{"formula": "cubic trigermanium tetranitride", "sg": "I-43d", "case": "C on the N site, 1 out of 16", "xc": "r2SCAN meta-GGA", "unit-cell edge length a [angstrom]": 6.830, "mean dopant–neighbour distance over the 3 closest atoms [angstrom]": 1.906, "relative change in volume per atom [%]": 1.081}
{"formula": "rhombohedral Cd1 Li2 Mn3 O8", "sg": "R-3m", "case": "Pd on the Li site, 1 out of 4", "xc": "GGA-PBE", "remark": "doubtful", "unit-cell edge length a [angstrom]": 5.813, "unit-cell edge length c [angstrom]": 16.61, "mean dopant–neighbour distance over the 3 closest atoms [angstrom]": 2.189, "relative change in volume per atom [%]": 0.893}
{"formula": "monoclinic Al3 Ga1 O6", "sg": "Cm", "case": "Ge on the Ga site, 1 out of 4", "xc": "GGA-PBE", "unit-cell edge length a [angstrom]": 12.16, "cell parameter along the b axis [angstrom]": 2.993, "unit-cell edge length c [angstrom]": 5.737, "mean dopant–neighbour distance over the 6 closest atoms [angstrom]": 2.098, "relative change in volume per atom [%]": 1.268}
{"formula": "tetragonal Ca1 Mn1 Si1", "sg": "P4/nmm", "xc": "GGA-PBEsol", "unit-cell edge length a [angstrom]": 3.892, "unit-cell edge length c [angstrom]": 7.575, "observed": "a = 4.181, c = 7.143 Å (diffraction)"}
{"formula": "trigonal Ba1 Sn2", "sg": "P-3m1", "case": "Cs on the Ba site, dopant: Cs, 16.7%", "xc": "GGA-PBEsol", "unit-cell edge length a [angstrom]": 4.676, "unit-cell edge length c [angstrom]": 5.585, "mean dopant–neighbour distance over the 6 closest atoms [angstrom]": 3.569, "relative change in volume per atom [%]": 2.840}
{"formula": "orthorhombic As2 B5 P3", "sg": "Imm2", "case": "S on the P site (site 2 of 2), 1 out of 9", "xc": "r2SCAN meta-GGA", "unit-cell edge length a [angstrom]": 3.286, "cell parameter along the b axis [angstrom]": 16.36, "unit-cell edge length c [angstrom]": 4.626, "mean dopant–neighbour distance over the 4 closest atoms [angstrom]": 2.024, "relative change in volume per atom [%]": -0.004}
{"formula": "C14 YOs2", "sg": "P63/mmc", "xc": "r2SCAN meta-GGA", "unit-cell edge length a [angstrom]": 5.267, "unit-cell edge length c [angstrom]": 8.931, "mass density [g/cm3]": 14.53, "average distance from each atom to its closest neighbor [angstrom]": 2.768, "minimum nearest-neighbour distance [angstrom]": 2.563, "observed": "a = 5.307, c = 8.786 Å (MgZn2 type (C14))"}
{"formula": "tetragonal Ge1 Si2 Sn1", "sg": "P-4m2", "case": "Sb on the Sn site, 1-in-8 doping, with +0.75% equibiaxial strain parallel to (001)", "xc": "GGA-PBE", "unit-cell edge length a [angstrom]": 4.156, "unit-cell edge length c [angstrom]": 5.827, "mean dopant–neighbour distance over the 4 closest atoms [angstrom]": 2.634, "relative change in volume per atom [%]": 0.089}
{"formula": "LaCu2Ge2", "sg": "I4/mmm", "case": "Ru substituting for Cu, 1 in 10", "xc": "r2SCAN meta-GGA", "unit-cell edge length a [angstrom]": 4.234, "unit-cell edge length c [angstrom]": 10.15, "mean dopant–neighbour distance over the 4 closest atoms [angstrom]": 2.447, "relative change in volume per atom [%]": 0.602}
{"formula": "tetragonal O9 Pb2 Sr1 Ti3", "sg": "P4mm", "case": "vanadium on the Ti site (site 1 of 3), dopant: V, 16.7%", "xc": "GGA-PBE", "unit-cell edge length a [angstrom]": 3.844, "unit-cell edge length c [angstrom]": 13.77, "mean dopant–neighbour distance over the 5 closest atoms [angstrom]": 1.903, "relative change in volume per atom [%]": 0.489}
{"formula": "trigonal As3 Ga2 In1", "sg": "P3m1", "xc": "GGA-PBE", "unit-cell edge length a [angstrom]": 4.174, "unit-cell edge length c [angstrom]": 10.25}
{"formula": "ZrRu2", "sg": "P63/mmc", "xc": "GGA-PBEsol", "unit-cell edge length a [angstrom]": 5.115, "unit-cell edge length c [angstrom]": 8.483, "observed": "a = 5.144, c = 8.504 Å (C14)"}
{"formula": "orthorhombic bismuth selenide iodide", "sg": "Pnma", "xc": "r2SCAN meta-GGA", "unit-cell edge length a [angstrom]": 8.954, "cell parameter along the b axis [angstrom]": 4.258, "unit-cell edge length c [angstrom]": 11.04, "mass density [g/cm3]": 6.547, "average distance from each atom to its closest neighbor [angstrom]": 2.889, "average bond length from I to its 2 closest atoms [angstrom]": 3.232, "observed": "a = 8.707, b = 4.22, c = 10.584 Å (on the paper's own axes), density 7.16 g/cm³ (298 K, X-ray)"}
{"formula": "L12 PdAu3", "sg": "Pm-3m", "xc": "GGA-PBEsol", "unit-cell edge length a [angstrom]": 4.028, "mass density [g/cm3]": 17.72, "average distance from each atom to its closest neighbor [angstrom]": 2.848, "minimum nearest-neighbour distance [angstrom]": 2.848}
{"formula": "monoclinic Ge1 Sb4 Sn1 Te8", "sg": "Cm", "xc": "PBE+D3(BJ)", "unit-cell edge length a [angstrom]": 27.33, "cell parameter along the b axis [angstrom]": 4.276, "unit-cell edge length c [angstrom]": 7.416, "mass density [g/cm3]": 6.540, "average distance from each atom to its closest neighbor [angstrom]": 2.976, "angle between the a and c axes of the conventional cell [degrees]": 95.30}
{"formula": "CoNi3Si8", "sg": "Pmmm", "xc": "GGA-PBE", "unit-cell edge length a [angstrom]": 3.828, "cell parameter along the b axis [angstrom]": 5.401, "unit-cell edge length c [angstrom]": 7.656}